formula  space group  case  method  result  experimental value
Ca3V2O8  C2/m  -  HSE06  calculated bandgap energy 5.09 eV  Ca3V2O8 (R3c): band gap = 3.55 eV (powder, UV-vis diffuse reflectance)
tetragonal TiAuGa2(212) surface  P4/mmm  -  r²SCAN  E_surf 1.35 J/m2  -
cubic perovskite CaSnO3  Pm-3m  -  HSE06  calculated smallest direct gap 4.57 eV  -
hexagonal Li8CoO6  P6_3cm  -  r²SCAN+U  site magnetic moment (max.) 2.99 μB; net magnetization 0.42 T; energy change from FM to the most stable non-FM ordering 1 meV per magnetic atom  -
monoclinic Al2Si2O7  C2/c  -  r²SCAN  E_f -3.15 eV/atom  Al2Si2O7 (phase not stated): formation enthalpy = -767.5 kcal/mol (298 K)
orthorhombic K2Cu5Te5  Cmcm  -  r²SCAN+rVV10, with independent particles  Im(ñ) of the film at 248 nm 1.97; real part of the film's complex refractive index at 248 nm 2.33  -
In3AlSb4  P-43m  (111) surface  r²SCAN+rVV10  E_surf 0.49 J/m2  -
Hf4GaN2  P63/mmc  -  r²SCAN  E_f -1.29 eV/atom  -
cubic Ni3Si (trinickel silicide)  Pm-3m  (110) slab, NSP calculation  r²SCAN+rVV10  E_surf 2.90 J/m2  -
orthorhombic YCu3O2(SeO3)2Cl  Pmmn  -  r²SCAN+U  bulk modulus K 94 GPa  -
orthorhombic Tm3Ni2Ga9  Immm  -  r²SCAN  width of the photon-energy interval showing hyperbolic behaviour 0.00 eV; CIELAB chroma 2; CIE 1976 lightness (L*) 79; a* (redness/greenness) -1; b* component in CIE L*a*b* color space 1; minimum plasma frequency over polarization directions 2.73 eV  -
Janus SnSeS  P3m1  -  HSE06  calculated bandgap energy 1.62 eV  SnSeS (alloy, P-3m1): band gap = 1.59 eV (nanostructure, diffuse reflectance)